DFT results

HSE12 predicts that CaZrSb2 [R3m] has a mean atomic volume of 28.5 Å^3/atom.

PET-MAD-S 1.6 (machine-learned potential) gives Ir6SiGe [I-42m] a mean atomic volume of 14.0 Å^3/atom.

HSEsol gives Ca2MgPd2 [Immm] (+2.4% biaxial strain parallel to (001)) a mean atomic volume of 22.9 Å^3/atom.

TM gives CdMgSTe [Pmm2] (-0.75% biaxial strain parallel to (100)) a mean atomic volume of 28.1 Å^3/atom.

MACE-MPA-0 (machine-learned potential) gives NaCrTiS4 [Cm] (pressure: 2.5 GPa) a mean atomic volume of 19.5 Å^3/atom.

Experiment gives unstrained Al4CO4 (Cmc21) a volume of 12.46 Å³/atom (diffraction). PET-MAD-S 1.6 (machine-learned potential) gives Al4CO4 [Cmc21] (uniaxial strain ε = -2% along [010]) a mean atomic volume of 12.2 Å^3/atom.

In experiments on unstrained Ti3Cu4 (I4/mmm), the volume is 13.86 Å³/atom (diffraction). PET-OMat-S (machine-learned potential) predicts that Ti3Cu4 [I4/mmm] (-1% biaxial strain parallel to (001)) has a mean atomic volume of 13.8 Å^3/atom.

vdW-DF-cx predicts that Cu2VTeS3 [Cm] (-0.75% biaxial strain parallel to (001)) has a mean atomic volume of 21.5 Å^3/atom.

HSE06+D3 predicts that AgBS2 [C2/c] (-3% biaxial strain parallel to (001)) has a mean atomic volume of 19.0 Å^3/atom.

PET-OMAD-S (machine-learned potential) predicts that RuGe [Pm-3m] has a mean atomic volume of 13.5 Å^3/atom.

LDA predicts that GeSbTe3 [R3m] (uniaxial strain ε = -1.6% along [1-100]) has a mean atomic volume of 28.8 Å^3/atom.

LAK predicts that RuAl2 [Fddd] (uniaxial strain ε = -0.75% along [010]) has a mean atomic volume of 13.9 Å^3/atom.

HSE12s gives Y3Hg2In [P4/mmm] a mean atomic volume of 26.1 Å^3/atom.

When BiVO4 (I41/amd) is measured, the volume is 14.63 Å³/atom (diffraction). SCAN+rVV10 predicts that tetragonal zircon BiVO4 has a mean atomic volume of 14.2 Å^3/atom.

EAM (force field) predicts that TiAg2 [P4/nmm] has a mean atomic volume of 17.5 Å^3/atom.

BLYP gives CaAuCuGe2 [I-4m2] a mean atomic volume of 20.9 Å^3/atom.